According to DFT (PBEsol), the W_Ta defect (site 1 of 2) in LiAgTa₂O₆ in R3, No. 146 (1 in 8) (remark: doubtful) has a net spin moment of the cell of 0.333 μB and a largest spin moment on one atom of 0.158 μB.

According to PBE+D4, B3 beryllium selenide has a mean electronic relative permittivity of 6.012, a long-wavelength refractive index (mean over directions) of 2.452 and a birefringence (extraordinary less ordinary index) of 0.000. When it is measured, the electronic permittivity is 6.1.

At the DFT (PBE) level, the Bi_Si defect in A15 trimolybdenum silicide (1 in 8) (remark: doubtful) shows a substitution energy of 3.63 eV.

At the DFT-LDA level, the Ta_Hf defect (site 1 of 2) in ordered Hf₀.₇₅Zr₀.₂₅O₂ in P-4m2, No. 115 (8.33% Ta) shows a net spin moment of the cell of 0.911 μB and a largest spin moment on one atom of 0.632 μB.

At the SevenNet-0 (machine-learned potential) level, lithium metaniobate (LiNbO₃) in C2/c, No. 15 shows a volume of 12.6 Å³ per atom. Experimentally, LiNbO3 (R3c) has a volume of 10.61 Å³/atom (293 K, diffraction).

At the DFT (PBE) level, AuCuSn₂(001) surface in Pnnm, No. 58 (4.4 Å film) shows a density of states within about 0.2 eV of the Fermi level of 0.569 states/eV per atom.

According to DFT (PBE), the As_Se defect in marcasite-type iron diselenide (1 in 16) has a substitution energy of 0.36 eV.

At the DFT-LDA level, a neutral Te vacancy in Al4TeSe2S in P3m1 (32-atom cell, from the pure elements) (remark: doubtful: it includes the strain energy of another functional's geometry) shows a defect formation energy of 1.91 eV.

According to PBE+D3(BJ), the Sb_As defect in AlAsS₂Se₂ in P-4, No. 81 (1 in 4) has a lattice constant a of 6.160 Å, a lattice constant c of 8.416 Å, a mean distance from the doped site to its 4 nearest neighbours of 2.465 Å and a change in volume per atom of 2.316 %.

At the PBE+D3(BJ) level, the Cd_In defect (site 1 of 3) in ordered In₀.₇₅Ga₀.₂₅S in P3m1, No. 156 (1 in 12) shows a lattice constant a of 3.822 Å, a lattice constant c of 15.79 Å, a mean distance from the doped site to its 4 nearest neighbours of 2.581 Å and a change in volume per atom of -1.030 %.

At the DFT (PBE) level, the (100) surface of W2CoPtP2 in Pmn21 (5.9 Å film) shows a surface energy of 1.76 J/m².

According to DFT (PBE), the (11-20) surface of WC-type NbN in P-6m2 (5.9 Å film) (remark: doubtful: it includes the strain energy of another functional's geometry) has a surface energy of 2.84 J/m².

According to DFT-LDA, a slab model of the (110) surface of PdHg (about 11 Å thick, with In for the outermost Hg) (remark: doubtful) has a density of states within about 0.2 eV of the Fermi level of 0.372 states/eV per atom.

At the DFT (PBE) level, the O_N defect in HfMoCN in P3m1, No. 156 (1 in 9) shows a density of states within about 0.4 eV of the Fermi level of 0.368 states/eV per atom.

At the PBE+D3(BJ) level, the Va_Se⁰ defect (next to 3 Mo) in ordered W₀.₅Mo₀.₅Se₂ in P-6m2, No. 187 (24-atom cell, from the pure elements) shows a defect formation energy of 3.17 eV.

At the DFT (PBE) level, the Liᵢ⁰ defect in beta-trisilicon tetranitride in P6₃/m, No. 176 (28-atom cell) (remark: doubtful) shows a net spin moment of the cell of 0.007 μB and a largest spin moment on one atom of 0.000 μB.

According to PET-OMat-S (machine-learned potential), Mn₂ZnS₃ in Immm, No. 71 (remark: not the ground state) has a volume of 17.2 Å³ per atom.

According to HSE06 hybrid DFT, tetragonal strontium titanium trioxide has a computed smallest direct gap of 3.357 eV. Experimentally, it has a band gap of 3.2 eV (single crystal, 4.2 K, spectroscopic ellipsometry).

At the DFT (PBEsol) level, the (110) surface of Heusler LiPd2Ge in Fm-3m (4.2 Å film) shows a density of states within about 0.2 eV of the Fermi level of 0.420 states/eV per atom.

At the DFT (PBE) level, Li4MgBi3 in I4/mmm (remark: doubtful) shows a density of states within about 0.4 eV of the Fermi level of 0.409 states/eV per atom.

At the HSE06@PBE level, the (0001) surface of CO2 in P3221 (4.6 Å film) shows an electron affinity of 2.99 eV.

According to DFT (PBE), Cd₂ZnS₂Se(010) surface in Imm2, No. 44 (4.1 Å film) has a surface energy of 0.26 J/m².

According to PET-MAD-S 1.6 (machine-learned potential), ordered Mg₀.₅Hg₀.₅S(11-20) surface in R3m, No. 160 (8.1 Å film) has a surface energy of 0.44 J/m².

According to DFT (PBE), a (001) slab of zirconium monogermanide (ZrGe) in Fm-3m, No. 225 (21.6 Å film) has a work function of 4.23 eV.